With PET-OMat-S (machine-learned potential), we obtain for Ba2Sc2O5 (No. 123) (at a pressure of 6 GPa) a mean atomic volume of 15.3 Å3/atom.
With MACE-MPA-0 (machine-learned potential), we obtain for SrPtO3 (P6322) a mean atomic volume of 15.8 Å3/atom.
Calculations on TaFeTe2 (No. 156) (spin spiral with a rotation angle of 120°) with r²SCAN+D3(BJ) (remark: doubtful) yield a mean atomic volume of 24.2 Å3/atom.
Calculations on Zn3Se2Te (No. 157) with DFT (PBEsol) yield a mean atomic volume of 24.2 Å3/atom.
With vdW-DF2, we obtain for VNi5As (P4/mmm) a mean atomic volume of 13.4 Å3/atom.
With r2SCAN meta-GGA, we obtain for YScNb2Si2 (No. 46) a mean atomic volume of 19.7 Å3/atom.
Calculations on hexagonal close-packed Ta with r2SCAN meta-GGA yield a mean atomic volume of 18.5 Å3/atom. When Ta (P-421m) is measured, the volume is 18.44 Å³/atom (295 K, diffraction).
Calculations on D019 Fe3Ga (under biaxial strain of +3% in the (0001) plane) with GAM (remark: doubtful) yield a mean atomic volume of 13.3 Å3/atom. Measurements on unstrained Fe3Ga (Pm-3m) find a volume of 12.45 Å³/atom (diffraction).
Calculations on 9R-ZnS (R3m) with HISS yield a mean atomic volume of 19.6 Å3/atom. Experiment gives ZnS (8-layer polytype, P63mc) a volume of 19.71 Å³/atom (diffraction).
Calculations on C18H14O2Se2 (No. 2) (under biaxial strain of +1.5% in the (001) plane) with r²SCAN+D4 yield a mean atomic volume of 10.9 Å3/atom.
Calculations on Li2CuSbS4 (No. 7) (under biaxial strain of -2% in the (001) plane) with CHGNet 0.3.0 (machine-learned potential) yield a mean atomic volume of 21.1 Å3/atom.
With DFT (PBEsol), we obtain for WCoNiCu (Pmmm) a mean atomic volume of 11.8 Å3/atom.
Calculations on Ni8CuRhAl10 (No. 139) with DFT (PBEsol) yield a mean atomic volume of 12.0 Å3/atom.
With PET-MAD-S 1.6 (machine-learned potential), we obtain for In3AlGaPAs4 (C2) (-3% biaxial strain in the (100) plane) a mean atomic volume of 24.8 Å3/atom.
Calculations on FeNiPt2 (No. 2) with PET-OMat-S (machine-learned potential) yield a mean atomic volume of 13.2 Å3/atom.
Calculations on hexagonal MnFeGe with DFT (PBEsol) yield a mean atomic volume of 11.8 Å3/atom.